Simulation summary

Compound	Symmetry	System	Method	Remark	Result	expt.
NiF3	P21/c	-	r2SCAN+U	-	crystallographic density Dx 4.35 g/cc	-
Fe2Ba3O5	Immm	-	r2SCAN+U	-	V/N 17 Å^3/atom	-
sylvanite (AuAgTe4)	-	-	GGA-PBE	-	V/N 29 Å^3/atom	volume = 27.81 Å³/atom (diffraction)
Tl6Ni5O18P4	P-1	-	r2SCAN+U	-	crystallographic density Dx 6.47 g/cc; formation energy ΔEcp relative to the most competing phases 59 meV atom⁻¹	-
α-quartz-type FePO4	P3121	-	r²SCAN	-	V/N 14 Å^3/atom	volume = 13.66 Å³/atom (293 K, diffraction)
BeNaN	Pnma	-	r²SCAN	-	crystallographic density Dx 2.41 g/cc; formation energy ΔEcp relative to the most competing phases 143 meV atom⁻¹; energy of cohesion 3.82 eV/atom	-
AgNiF4	P21/c	-	r2SCAN+U	-	largest atomic magnetic moment 1.71 Bohr magnetons; μ_0M_s 0.00 T; energy of the lowest non-ferromagnetic order relative to the ferromagnetic state -44 meV per magnetic atom	-
CeLiRb2F6	Fm-3m	-	r2SCAN+U	the magnetic order is undecided	largest atomic magnetic moment 0.93 Bohr magnetons; μ_0M_s 0.07 T; energy of the lowest non-ferromagnetic order relative to the ferromagnetic state 0.0 meV per magnetic atom	-
Cd2B2O5	Pnn2	-	r²SCAN	-	crystallographic density Dx 5.16 g/cc; energy of cohesion 5.23 eV/atom	-
MoCr2C2	Cmcm	no spin	r²SCAN	-	crystallographic density Dx 7.66 g/cc; energy of cohesion 5.45 eV/atom; D(EF) 0.646 per eV per atom	-
AgKCl2	P-3m1	-	r2SCAN+rVV10	-	total magnetic moment per atom 0.0 Bohr magnetons per atom	-
K3NiO6	C2/c	-	r²SCAN	-	total magnetic moment per atom 0.3 Bohr magnetons per atom	-